Computed values

Compound  Symmetry  System  Method  Remark  Result  expt.
PtAu  Pm-3m  -  PW91  -  density of states within about 0.2 eV of the Fermi level 0.758 states/eV per atom; mean Fermi velocity 4.258 10⁵ m/s; shear modulus (Hill average) 28.87 GPa; Young's modulus (Hill average) 82.42 GPa; energy relative to the P-6m2 structure 74.22 meV/atom; Poisson's ratio (Hill average) 0.427  -
Cs2TiF6  P-3m1  -2.4% uniaxial strain along [1-100]  PET-OMat-S+D3(BJ) (machine-learned potential)  -  volume 18.7 Å³ per atom  unstrained Cs2TiF6 (P-3m1): volume 18.59 Å³/atom (295 K, diffraction)
BaPbTi2O6  P4/mmm, tetragonal  -  DFT-LDA  doubtful: it includes the strain energy of another functional's geometry  formation energy -3.04 eV per atom  -
Hf3ZrO8  P-42m  -  DFT (PBEsol)  doubtful  static dielectric constant 60.8  -
La2ScAlO6  P4/mmm  -  PW91  -  volume 12.2 Å³ per atom  -
BaSrHf2O6  P4/mmm  +1.6% biaxial strain in the (001) plane  vdW-DF-cx  -  volume 14.6 Å³ per atom  -
In5ScN6  R3, rhombohedral  keeping the In5AlN6 lattice  r2SCAN meta-GGA  -  mean electron effective mass 0.15 electron masses  -
TiNbN2  Imma  -  WC  -  density of states within about 0.4 eV of the Fermi level 0.441 states/eV per atom  -
chalcopyrite copper gallium diselenide  -  ε_biax = +1.2% in the (001) plane  MACE-MPA-0 (machine-learned potential)  -  energy relative to the unstrained cell 1.374 meV/atom; mean in-plane stress, positive in tension 0.799 GPa  -
CuAu-I ordered InGaAs2  P-4m2, tetragonal  ε_biax = +0.8% in the (001) plane  HSE06 hybrid DFT  -  calculated smallest direct gap 0.638 eV  Ga0.5In0.5As (alloy, F-43m): band gap 0.72 eV (polycrystal, 300 K, direct, n = 5e16 to 2.5e18 cm-3, photoconductivity)
Ge3Si3P4As2  -  sheet, +2% in-plane biaxial strain  HSE06@PBE  -  calculated band gap 2.23 eV  -
Sc2InGa2N5  R3m, rhombohedral  -  DFT (PBEsol)  -  mean electron effective mass 0.44 electron masses  -
PbCuSe2  P4/mmm, tetragonal  -  r2SCAN meta-GGA  -  lattice constant a 4.079 Å; lattice constant c 5.580 Å; density 7.666 g/cm³; mean distance to the nearest neighbour 2.790 Å  -
Sr2InPS6  Pmm2, orthorhombic  -  DFT (PBEsol)  -  density of states within about 0.2 eV of the Fermi level 0.024 states/eV per atom  -
Fe2Co3Pt3  P4mm, tetragonal  -  DFT (PBEsol)  -  density of states within about 0.2 eV of the Fermi level 0.830 states/eV per atom; spin polarisation near the Fermi level -35.90 %; largest spin moment on one atom 2.900 μB  -
TaNb2Se6  C2/m, monoclinic  ε_biax = -1.5% in the (001) plane  PBE+D3(BJ)  -  density of states within about 0.2 eV of the Fermi level 0.418 states/eV per atom; energy relative to the unstrained cell 5.234 meV/atom; mean in-plane stress, positive in tension -2.619 GPa  -
K3LuI6  Fm-3m, cubic  -  DFT (PBE)  -  density 3.475 g/cm³; mean distance to the nearest neighbour 3.303 Å; lattice constant a 12.63 Å; mean distance from the Lu site to its 6 nearest neighbours 2.964 Å  -
Sn3Si3C4Ge2  P3m1, trigonal  -  rev-vdW-DF2  -  density of states within about 0.4 eV of the Fermi level 0.292 states/eV per atom  -
LiSbBr4  -  sheet  AM05  -  ionization potential 6.52 eV  -
Y2InGaO6  P-6m2, hexagonal  +3.6% shear, axes [11-20] and [0001]  DFT-LDA  -  mean electron effective mass 0.36 electron masses  -
antimony selenoiodide (SbSeI)  Pnma, orthorhombic  ε = +1% along [100], all other strain components zero  PBEsol+D3(BJ)  -  mean electron effective mass 0.25 electron masses  -
HfVN2  P4/mmm, tetragonal  -  DFT (PBEsol)  doubtful  net magnetic moment 0.24 μB per atom  -
PdIn  Pm-3m  -  SevenNet-l3i5 (machine-learned potential)  -  bulk modulus 115 GPa  -
wurtzite SiGe  P63mc  +2.4% uniaxial strain along [11-20]  GFN1-xTB (tight binding)  -  volume 23.4 Å³ per atom  -
In2GaScAs4  P3m1, trigonal  -  MACE-MPA-0+D3(BJ) (machine-learned potential)  -  elastic constant C44 8.92 GPa  -
1T-NbSe2  P-3m1  -  optB88-vdW  -  density of states within about 0.2 eV of the Fermi level 0.627 states/eV per atom; mean Fermi velocity 4.402 10⁵ m/s  -
Zr2Cr2WRe  C2/m  -  DFT (PBE)  -  density of states within about 0.2 eV of the Fermi level 0.591 states/eV per atom  -
ZrHfN2  P4/mmm, tetragonal  -  MACE-MPA-0 (machine-learned potential)  without LO-TO splitting  highest zone-center phonon frequency 455 cm⁻¹  -
SiGe9  Imm2, orthorhombic  ε_biax = -0.5% in the (100) plane  GFN1-xTB (tight binding)  -  volume 24.0 Å³ per atom  -
PdNi3Ge2Si2  Pm, monoclinic  +1.5% biaxial strain parallel to (010), zero out-of-plane strain  DFT (PBE)  -  density of states within about 0.2 eV of the Fermi level 0.320 states/eV per atom; energy relative to the unstrained cell 5.850 meV/atom; mean in-plane stress, positive in tension 4.231 GPa  -
B3 beryllium sulfide  -  -  PBE0@PBE  -  calculated smallest direct gap 7.531 eV  -
InAlAsBi  Pmm2  -  DFT (PBEsol)  -  longest distance from As to its first shell of neighbours 2.671 Å  -